DFT results

Li6SbAs (space group P4/mmm), 1 + 1 superlattice by rMS-RPBEl => me* 0.34 m_0
cubic inverse perovskite Ca3GeO by BEEF-vdW => volume per atom 21.6 Å³ per atom; vs expt.: volume 21.14 Å³/atom (diffraction)
tetragonal Cd1 Hg1 Mg1 Se3 (space group P-4m2, No. 115) by r2SCAN => me* 0.11 m_0
orthorhombic Br3 Cl1 Cs2 F2 Se1 (space group Fmm2, No. 42) by PBEsol => highest phonon frequency at q = 0 for the cell used in the calculation 446.9 cm^-1
tetragonal Ge1 La1 Rh1 (space group P4/nmm, No. 129) by HSE06 (remark: without LO-TO splitting) => maximum zone-center phonon frequency (no LO-TO splitting) 234 cm^-1
trigonal Ag1 Rh1 S2 (space group P-3m1, No. 164) by r2SCAN (remark: doubtful) => mean electronic dielectric constant ε∞ 19.85, directionally averaged long-wavelength refractive index 4.455
tetragonal nickel monoboride (NiB) (space group I4_1/amd, No. 141) by SCAN => formation energy from the elements -0.24 eV atom⁻¹; vs expt.: NiB (Cmcm): formation enthalpy -0.2384 eV/atom (quoted from thermochemical reference data)
tetragonal Mn1 O4 Pt1 (space group I4_1md, No. 109) by HSE06 (remark: not the ground state) => maximum site-projected spin moment 2.898 μB
monoclinic Au5 Ta1 (space group C2/m, No. 12) by r2SCAN => softest optical mode frequency at q = 0 (negative if unstable) 33.40 cm^-1
Sn2GeSi5 (space group P-42m) by r2SCAN => softest optical mode frequency at q = 0 (negative if unstable) 78.03 cm^-1
GaAl3P3Sb (space group Amm2) by r2SCAN => softest optical mode frequency at q = 0 (negative if unstable) 61.99 cm^-1
monoclinic O3 Ti2 Zr4 (space group C2/m, No. 12) by EV93 => near-Fermi-level density of states (DOS, window half-width ≈ 0.4 eV) 0.387 states/eV per atom